Calculated properties

PBE gives vanadium-site Mn (Mn_V) in Nb4VC2N3 (space group P-6m2, hexagonal) (1-in-4 replacement) a unit-cell edge length a of 2.957 Å, a c-axis lattice parameter of 14.10 Å, a doped-site bond distance d_avg, averaged over the 6 nearest neighbours of 2.123 Å and a volumetric strain based on volume per atom of -0.617 %.
r2SCAN+D3(BJ) gives HfSnS4 (space group P2/m) a unit-cell edge length a of 5.917 Å, a unit-cell edge length b of 3.629 Å, a c-axis lattice parameter of 6.362 Å, a volumetric mass density of 5.173 g cm⁻³, an average distance from each atom to its closest neighbor of 2.540 Å and a cell angle beta (conventional cell) of 91.26 deg.
r²SCAN predicts that BaPbHf2O6 (space group P4/mmm) has a unit-cell edge length a of 5.875 Å, a c-axis lattice parameter of 4.156 Å, a volumetric mass density of 9.233 g cm⁻³, an average distance from each atom to its closest neighbor of 2.249 Å and a mean interatomic distance between hafnium and its 6 nearest neighbouring atoms of 2.077 Å.
When Se (P3121) is measured, a = 4.36 Å (hexagonal, 298 K). PBE+D3(BJ) predicts that Se (space group P3121) has a unit-cell edge length a of 4.133 Å and a c-axis lattice parameter of 5.122 Å.
PBEsol predicts that Fe-site Bi (BiFe) in SrFeO2 (space group P4/mmm, tetragonal) (1-in-8 replacement) has a unit-cell edge length a of 3.954 Å, a c-axis lattice parameter of 3.445 Å, a doped-site bond distance d_avg, averaged over the 4 nearest neighbours of 2.190 Å and a volumetric strain based on volume per atom of 4.567 %.
r²SCAN predicts that Hf-site W (WHf) in HfZrC (space group Pmn21, orthorhombic) (1-in-8 replacement) has a unit-cell edge length a of 3.355 Å, a unit-cell edge length b of 5.431 Å, a c-axis lattice parameter of 5.416 Å, a doped-site bond distance d_avg, averaged over the 3 nearest neighbours of 2.151 Å and a volumetric strain based on volume per atom of -1.940 %.
r²SCAN predicts that ZrTi2TaSi8 (space group Pmm2, orthorhombic) has a unit-cell edge length a of 3.572 Å, a unit-cell edge length b of 3.601 Å and a c-axis lattice parameter of 13.96 Å.
When Cr3C2 (Pnma) is measured, a = 5.533, b = 2.829, c = 11.472 Å (diffraction, on the paper's own axes). PBE predicts that orthorhombic Cr3C2 has a unit-cell edge length a of 5.480 Å, a unit-cell edge length b of 2.788 Å and a c-axis lattice parameter of 11.46 Å.
PBE gives Sb-site Sn (SnSb) in ordered AlP0.5Sb0.5 (space group P-4m2, tetragonal) (1-in-8 replacement) a unit-cell edge length a of 4.110 Å, a c-axis lattice parameter of 5.957 Å, a doped-site bond distance d_avg, averaged over the 4 nearest neighbours of 2.636 Å and a volumetric strain based on volume per atom of 0.070 %.
PBE gives O-site N (NO) (next to 2 Nb) in TaNbO5 (space group P2/m, monoclinic) (1-in-20 replacement) a unit-cell edge length a of 3.855 Å, a unit-cell edge length b of 7.783 Å, a c-axis lattice parameter of 6.886 Å, a doped-site bond distance d_avg, averaged over the 2 nearest neighbours of 1.943 Å and a volumetric strain based on volume per atom of 0.572 %.
PBE predicts that N-site C (CN) (site 1 of 3) in ordered Hf0.4Zr0.6N (space group C2/m, monoclinic) (with 6.67% carbon) has a unit-cell edge length a of 10.77 Å, a unit-cell edge length b of 3.235 Å, a c-axis lattice parameter of 7.941 Å, a doped-site bond distance d_avg, averaged over the 6 nearest neighbours of 2.270 Å and a volumetric strain based on volume per atom of 0.550 %.
PBE predicts that Ta-site Hf (HfTa) (next to 4 Nb and 4 Ta) in ordered Ta0.5Nb0.5 (space group P4/nmm, tetragonal) (with 6.25% hafnium) has a unit-cell edge length a of 3.323 Å, a c-axis lattice parameter of 13.24 Å, a doped-site bond distance d_avg, averaged over the 8 nearest neighbours of 2.924 Å and a volumetric strain based on volume per atom of 0.491 %.
PBE predicts that Ge-site P (PGe) in 2H-Si0.5Ge0.5 (1-in-24 replacement) has a unit-cell edge length a of 3.948 Å, a c-axis lattice parameter of 6.455 Å, a doped-site bond distance d_avg, averaged over the 4 nearest neighbours of 2.365 Å and a volumetric strain based on volume per atom of -0.553 %.
PBE+D3(BJ) predicts that PbSnBr2I2 (space group R3m, rhombohedral) has a unit-cell edge length a of 4.440 Å and a c-axis lattice parameter of 39.85 Å.
PBE gives Ti2CrN3 (space group P-3m1) a unit-cell edge length a of 2.999 Å and a c-axis lattice parameter of 7.181 Å.
PBEsol predicts that Zn-site Al (AlZn) in ordered Mg0.6Zn0.4O (space group R-3m, rhombohedral) (1-in-14 replacement) has a unit-cell edge length a of 3.000 Å, a c-axis lattice parameter of 36.69 Å, a doped-site bond distance d_avg, averaged over the 6 nearest neighbours of 1.967 Å and a volumetric strain based on volume per atom of 0.421 %.
PBE predicts that O substituting for N (site 1 of 2) in beta-Ge3N4 (space group P63/m) (1 in 16) has a unit-cell edge length a of 8.165 Å, a c-axis lattice parameter of 3.136 Å, a doped-site bond distance d_avg, averaged over the 3 nearest neighbours of 1.936 Å and a volumetric strain based on volume per atom of 1.940 %.
PBEsol gives Se-site Bi (BiSe) (site 1 of 3) in ordered CdS0.25Se0.75 (space group Cm, monoclinic) (1-in-12 replacement) a unit-cell edge length a of 15.94 Å, a unit-cell edge length b of 4.257 Å, a c-axis lattice parameter of 7.372 Å, a doped-site bond distance d_avg, averaged over the 4 nearest neighbours of 2.812 Å and a volumetric strain based on volume per atom of 1.637 %.
PBEsol predicts that N-site C (CN) (next to 1 Ge) in MgGeN2 (space group P3m1, trigonal) (biaxially strained by +1.6% in the ordered crystal's own (0001) plane, 1 out of 18) has a unit-cell edge length a of 3.260 Å, a c-axis lattice parameter of 5.367 Å, an avg. dopant–NN distance of 1.829 Å and a volumetric strain based on volume per atom of 0.767 %.
PBE predicts that Cu-site Ag (AgCu) in Heusler LuCu2In (with 12.5% silver) has a unit-cell edge length a of 6.627 Å, a doped-site bond distance d_avg, averaged over the 8 nearest neighbours of 2.916 Å and a volumetric strain based on volume per atom of 2.533 %.
PBEsol gives O-site N (NO) (next to 1 Pt and 2 Ru) in RuPtO4 (space group Cmmm, orthorhombic) (1-in-16 replacement) a unit-cell edge length a of 6.374 Å, a unit-cell edge length b of 6.381 Å, a c-axis lattice parameter of 3.124 Å, a doped-site bond distance d_avg, averaged over the 3 nearest neighbours of 1.912 Å and a volumetric strain based on volume per atom of 0.063 %.
PBE gives ScSnSe2I (space group I-4m2, tetragonal) a unit-cell edge length a of 4.505 Å and a c-axis lattice parameter of 16.86 Å.
r²SCAN gives In6N5As (space group R3, rhombohedral) a unit-cell edge length a of 6.363 Å and a c-axis lattice parameter of 17.79 Å.
PBEsol predicts that GeSiN2O (space group P21, monoclinic) has a unit-cell edge length a of 5.370 Å, a unit-cell edge length b of 4.987 Å, a c-axis lattice parameter of 5.387 Å, a volumetric mass density of 3.729 g cm⁻³, an average distance from each atom to its closest neighbor of 1.698 Å and a cell angle beta (conventional cell) of 116.7 deg.
r²SCAN gives Al-site Si (SiAl) (site 3 of 3) in ordered Ga0.5Al0.5N (space group P3m1, trigonal) (with 11.1% silicon) a unit-cell edge length a of 3.146 Å, a c-axis lattice parameter of 15.38 Å, a doped-site bond distance d_avg, averaged over the 4 nearest neighbours of 1.786 Å and a volumetric strain based on volume per atom of 0.664 %.
PBEsol gives MgZn2O3 (space group I-4m2, tetragonal) a unit-cell edge length a of 3.242 Å and a c-axis lattice parameter of 13.52 Å.
PBEsol predicts that ScZnInO4 (space group R3m) has a unit-cell edge length a of 3.392 Å, a c-axis lattice parameter of 26.36 Å, a volumetric mass density of 5.483 g cm⁻³, an average distance from each atom to its closest neighbor of 2.025 Å and a mean interatomic distance between indium and its 6 nearest neighbouring atoms of 2.214 Å.
PBE gives Nb3N5 (space group Cmcm, orthorhombic) a unit-cell edge length a of 3.882 Å, a unit-cell edge length b of 10.30 Å, a c-axis lattice parameter of 10.32 Å, a volumetric mass density of 5.615 g cm⁻³, an average distance from each atom to its closest neighbor of 1.988 Å and a shortest interatomic distance of 1.935 Å.
rVV10 gives W-site Ta (TaW) (site 1 of 3) in ordered WSe1.5Te0.5 (space group Cm, monoclinic) (1-in-8 replacement) a unit-cell edge length a of 6.858 Å, a unit-cell edge length b of 26.96 Å, a c-axis lattice parameter of 3.435 Å, a doped-site bond distance d_avg, averaged over the 6 nearest neighbours of 2.613 Å and a volumetric strain based on volume per atom of 0.532 %.
PBE+D3(BJ) predicts that ordered W0.5Mo0.5Se2 (space group C2/m, monoclinic) has a unit-cell edge length a of 26.10 Å, a unit-cell edge length b of 3.277 Å, a c-axis lattice parameter of 5.677 Å, a volumetric mass density of 8.348 g cm⁻³, an average distance from each atom to its closest neighbor of 2.529 Å and a cell angle beta (conventional cell) of 102.6 deg.
r2SCAN+rVV10 gives V substituting for Mo in NbMoS2Se2 (space group P-6m2) (1 in 4) a unit-cell edge length a of 3.330 Å, a c-axis lattice parameter of 12.57 Å, a doped-site bond distance d_avg, averaged over the 6 nearest neighbours of 2.486 Å and a volumetric strain based on volume per atom of 0.003 %.
As measured, ZnO (Fm-3m) has a = 4.275 Å (rocksalt, high-pressure phase, zero-pressure cell, X-ray diffraction) and a density of 6.91 g/cm³ (rock salt). PBEsol predicts that rock salt ZnO has a unit-cell edge length a of 4.274 Å, a volumetric mass density of 6.923 g cm⁻³, an average distance from each atom to its closest neighbor of 2.137 Å and a shortest interatomic distance of 2.137 Å.